First-principles data

Task: estimate the PET-OMAD-S+D3(BJ) (machine-learned potential) result for cristobalite-type BAsO4 (space group I-4) (+2% uniaxial strain along [110]).
Answer: mean atomic volume 11.5 Å³/atom
Measurements on unstrained BAsO4 (I-4) find a volume of 11.26 Å³/atom (diffraction).

Task: estimate the PBE+D3(BJ) result for delafossite silver aluminum oxide (space group R-3m).
Answer: mean atomic volume 11.1 Å³/atom
In experiments on AgAlO2 (P63/mmc), the volume is 11.09 Å³/atom (diffraction).

Task: estimate the MACE-MPA-0+D3(BJ) (machine-learned potential) result for BaPbHfZrO6 (space group Pmmm).
Answer: mean atomic volume 14.7 Å³/atom

Task: estimate the r2SCAN meta-GGA result for CdMg6Se3Te4 (space group R3m).
Answer: mean atomic volume 30.6 Å³/atom

Task: estimate the PET-MAD-S 1.6 (machine-learned potential) result for TaNb5N6 (space group C2/m) (+1% (001) biaxial strain).
Answer: mean atomic volume 10.9 Å³/atom

Q: What does MACE-MPA-0 (machine-learned potential) give for Ti6AlSiC4 (space group P-6m2) (under 4 GPa)?
A: The mean atomic volume is 12.1 Å³/atom.

Q: What does DFT (PBE) give for Ti2NbN3 (space group P-3m1)?
A: The mean atomic volume is 10.0 Å³/atom.

Q: What does DFT (PBE) give for Ta3Mo3ZnGe (space group R3) (+2.4% uniaxial strain along [0001])?
A: The mean atomic volume is 16.3 Å³/atom.